Simulation summary

As measured, the (110) surface of InP (F-43m) has an ionisation energy of 5.85 eV ((110) face, photoemission). We ran PBEsol on the (110) surface of zinc-blende InP (F-43m) (6.2 Å film) and found that its ionization potential is 5.21 eV.

We ran rSCAN on the GaAlAsSb (11-20) surface (R3m, No. 160) (8.4 Å thick film) and found that its ionization potential is 5.18 eV.

We ran r²SCAN+D3(BJ) on a sheet of H2CdO2 (P-3m1) (2 layers) and found that its ionization potential is 4.55 eV.

When a sheet of WMoSTe3 (Pmc21) (1 layer) is calculated with PBE0@PBE (remark: doubtful), the ionization potential is 5.22 eV.

We ran HSE06@PBE on a 2D sheet of Sn₂SSe (P2₁/m, No. 11) (layer count 1) and found that its ionization potential is 4.56 eV.

We ran r²SCAN on the (010) surface of TaVO5 (P21/m) (9.3 Å film) and found that its ionization potential is 6.65 eV.

When the SnGeSiN₄ (010) surface (P2₁/m, No. 11) (6.2 Å thick film) is calculated with PBE, the ionization potential is 5.69 eV.

When a 2D sheet of gallium sulfide (GaS) is calculated with PBEsol, the ionization potential is 6.32 eV.

When the (010) face of tin silicide (SnSi₅) (Imm2, No. 44) (slab thickness 17.8 Å, H-passivated) is calculated with r²SCAN+rVV10, the ionization potential is 4.38 eV.

We ran rVV10 on a 2D sheet of SnGeSb₄Se₄Te₄ (Cm, No. 8) (layer count 1) (remark: doubtful) and found that its ionization potential is 5.03 eV.

We ran PBEsol on the (010) face of magnesium cadmium zinc telluride (MgCdZn₂Te₄) (Cm, No. 8) (8.8 Å thick film) and found that its ionization potential is 5.39 eV.

When the In₃AlGaN₂As₃ (010) surface (Cm, No. 8) (5.8 Å thick film) is calculated with HSE03, the ionization potential is 5.27 eV.

When the tetragonal ZrO₂ (100) surface (9.1 Å thick film) is calculated with revPBE, the ionization potential is 4.92 eV.

We ran r²SCAN on the (010) face of gallium aluminum arsenide (Ga₂AlAs₃) (Imm2, No. 44) (18.1 Å thick film) and found that its ionization potential is 5.38 eV.

We ran LDA on the InAl₂BP₄ (11-20) surface (P3m1, No. 156) (7.5 Å thick film) and found that its ionization potential is 5.44 eV.

When the alpha-quartz GeO₂ (0001) surface (P3₂21, No. 154) (9.5 Å thick film) is calculated with PBEsol, the ionization potential is 8.26 eV.